| Formula | Space group | System | Method | Remark | Result | experiment |
|---|---|---|---|---|---|---|
| ZrGeTe | P4/nmm | compare: elements | RPBE | - | band gap in RPBE 0.00 eV | band gap 0 eV (tetragonal ZrSiS-type (PbFCl-type), metallic, no gap) |
| BaThO3 | Pm-3m | - | r²SCAN | - | magnetic moment 0.00 μB per atom | - |
| Ca3MnO4 | Cmc21 | - | r2SCAN+rVV10 | - | magnetic moment 0.00 μB per atom | - |
| CaF2 | Fm-3m | - | DD-r2SCANH | - | excess of the least direct gap over the band gap by DD-r2SCANH 0.28 eV | - |
| LuCd2NbO6 | R3 | - | r2SCANh | - | formation energy -2.52 eV per atom | - |
| Nb5Si3 | I4/mcm | - | r²SCAN | - | formation energy -0.69 eV per atom | formation enthalpy -452.2 kJ/mol |
| CoBeB | Fmmm | - | r²SCAN | - | calculated band gap 0.00 eV | - |
| Cs3CuRhO5 | C2/m | - | PBEsol | - | formation energy -1.07 eV per atom | - |
| DyNiSn | Pnma | - | r²SCAN | - | bulk modulus 99 GPa | - |
| EuB4O7 | P1 | - | r²SCAN | - | volume 9.0 Å³ per atom | EuB4O7 (Pmn21): volume 8.41 Å³/atom (diffraction) |
| K2TlTaS4 | I-42m | - | r2SCAN+rVV10 | - | volume 28.1 Å³ per atom | - |
| CoF4 | I41md | element: Li | derived from the filling of voids (a learned potential's choice of filling) | - | capacity on filling it with Li 97 mAh/g | - |
| Ba2NiIrO6 | Fm-3m | - | r²SCAN | - | calculated least direct gap 0.80 eV | - |
| K5As2O4(N3)3 | P1 | - | HSE06 | - | calculated band gap 5.04 eV | - |
| TlInThF6 | P-6 | - | HSE06 | - | magnetic moment 0.00 μB per atom | - |
| RbTiI3 | Pnma | - | r2SCAN+U | the magnetic order is undecided | magnetic moment 0.40 μB per atom | - |
| orthorhombic MnGeN2 | - | - | PBEsol | - | density 5.63 g/cm³ | density 5.388 g/cm³ (MgGeN2 type, orthorhombic, calculated from unit cell) |
| Mn2TaO6 | P42/mnm | - | r²SCAN | - | formation energy -2.44 eV per atom | - |
| K4CrAsP2 | I4/m | - | r2SCAN+rVV10 | - | volume 27.3 Å³ per atom | - |
| NaAlTe2 | I4/mcm | - | r2SCAN+rVV10 | - | volume 28.7 Å³ per atom | - |
| Li9Co2Al3 | P4/mmm | - | PBE | - | volume 16.5 Å³ per atom | - |
| VCoOsZn | P4/nmm | - | r²SCAN | - | density 12.01 g/cm³; cohesive energy 4.92 eV/atom; states at Fermi level 0.19 per eV per atom | - |
| TbSF | P63/mmc | - | PBE | - | formation energy -2.95 eV per atom | - |
| Li2Mn5Al5 | P4/mmm | - | r²SCAN | - | shear modulus 54 GPa; Young's modulus 128 GPa | - |
| Cs2KAuF6 | P4/mmm | gap: HSE06, wavelength: 589, thickness: 500 | r2SCAN+rVV10 with independent particles and HSE06's gap, where absorption reaches 1 per μm | by direct transitions alone, 4.34 eV above the indirect gap | photon energy at which absorption reaches 1 per μm 6.64 eV | - |
| MgAg2Sn | Fm-3m | - | PBE | - | volume 20.2 Å³ per atom | - |
| HfMoCr | Imma | spin-unpolarized | r²SCAN | - | volume 16.3 Å³ per atom | - |
| V2N | Pnnm | - | PBE | - | bulk modulus 257 GPa | - |
| ScCrF5 | C2/c | - | r²SCAN | - | density 3.08 g/cm³; energy above competing phases 45 meV/atom; cohesive energy 5.27 eV/atom | - |
| BaPtH4 | C2/c | - | G0W0@HSE06 | - | least direct gap by G0W0 from HSE06 4.86 eV; excess of the least direct gap over the band gap by G0W0 from HSE06 0.15 eV | - |
| Ba2Pt9Ag2Zn6 | R-3m | - | r²SCAN | - | density 13.04 g/cm³; energy above competing phases 30 meV/atom; cohesive energy 4.27 eV/atom; states at Fermi level 0.30 per eV per atom | - |
| BaZrSe3 | P-1 | - | r2SCAN+rVV10 | - | calculated band gap 1.72 eV | - |